Simulation summary

* AlGa₃Te₂SeS, ultrathin sheet: DFT-PBEsol mean distance to the nearest neighbour 2.461 Å, height between the outermost atoms 4.928 Å, lattice constant a 3.863 Å, lattice constant b 6.677 Å, mean distance from Al to its 4 nearest neighbours 2.445 Å, mean distance from Ga to its 4 nearest neighbours 2.535 Å
* rock-salt TiN in Fm-3m, (001) surface, 6.3 Å film: DFT-PBEsol work function 2.95 eV; vs experiment: TiN (Fm-3m): work function 3.75 eV
* wurtzite MgTe in P63mc, neutral Mg vacancy, 36-atom cell, Te-rich: DFT-PBEsol formation energy 2.43 eV
* Zr₃Ru₂WSi₃ in Amm2: DFT (LDA) density of states within about 0.4 eV of the Fermi level 0.400 states/eV per atom
* Hf₂TaNbV₈ in R3m: PW91 (remark: doubtful) density of states within about 0.4 eV of the Fermi level 1.469 states/eV per atom
* (0001) β-Si₃N₄ surface, 5.9 Å thick film: PBE+D3(BJ) ionization energy 6.09 eV
* Be in P63/mmc, neutral B interstitial, 72-atom cell: PBE+rVV10L density of states within about 0.4 eV of the Fermi level 0.081 states/eV per atom
* (001) MnP-type NiGe surface, 8.8 Å thick film: DFT-PBEsol density of states within about 0.2 eV of the Fermi level 0.507 states/eV per atom
* TaN, film, in (11-20) orientation,, ~9 Å thick, outermost Ta replaced by V: DFT-PBEsol density of states within about 0.2 eV of the Fermi level 0.349 states/eV per atom, spin polarisation near the Fermi level 1.96 %
* CoC₂N₂S₂ in C2/m: rev-vdW-DF2 largest spin moment on one atom 0.773 μB; vs experiment: ordered moment 3.02 μB (for Co, 1.5 K, neutron powder diffraction)
* LiTi₂O₄ in I4₁/amd, neutral vacancy on the Li sublattice (VLi), 28-site supercell, all Δμ = 0 relative to the elemental phases: DFT-PBEsol formation energy 2.35 eV
* W2MoSi6 in Fmmm, (010) surface, 15.7 Å film: DFT-PBE work function 4.50 eV
* (100) WGe₂ surface in I4/mmm, 6.6 Å thick film: r2SCAN+rVV10 density of states within about 0.2 eV of the Fermi level 0.733 states/eV per atom
* GeSiO₄ in Cmmm: HSE06@PBE calculated widest gap near the Fermi level 4.896 eV, calculated gap between filled and empty levels 4.896 eV
* (11-20) Al₃PAs₂ surface in P3m1, 9.9 Å thick film: DFT (r2SCAN) electron affinity 4.48 eV
* TiBr₄ in C2/c: PBE+D3(BJ) mean electron effective mass 3.57 m_e
* (110) WNi surface in P4/mmm, 5.6 Å thick film: PET-OMat-S (machine-learned potential) surface energy 2.84 J/m2
* InSb, film, in (110) orientation,, ~12 Å thick, outermost Sb replaced by P: PBE+D3(BJ) electron affinity 4.24 eV
* (110) ZrPtSi surface in F-43m, 4.3 Å thick film: DFT-PBEsol work function 3.55 eV
* In4AlAs2Sb3 in Cm, neutral Al interstitial, 30-atom cell, from the pure elements: DFT-PBEsol formation energy 1.58 eV
* (11-20) Li₂Ag₂Cl₃Br surface in R3m, 5.7 Å thick film: PET-OMat-S (machine-learned potential) surface energy 0.19 J/m2
* Zn₃CdSe₄O₁₂ in P-1: DFT (LDA) (remark: doubtful) mean electron effective mass 1.56 m_e
* FeCoPd in Imm2, neutral Fe antisite on the Co site (FeCo), 27-atom supercell: DFT (r2SCAN) density of states within about 0.4 eV of the Fermi level 0.757 states/eV per atom, spin polarisation near the Fermi level -67.08 %, net spin moment of the cell 46.78 μB, largest spin moment on one atom 3.020 μB
* Sn₃S₅Se in Cm: PET-OMat-S+D3(BJ) (machine-learned potential) lowest optical phonon at the zone centre (negative if imaginary) 50.16 cm⁻¹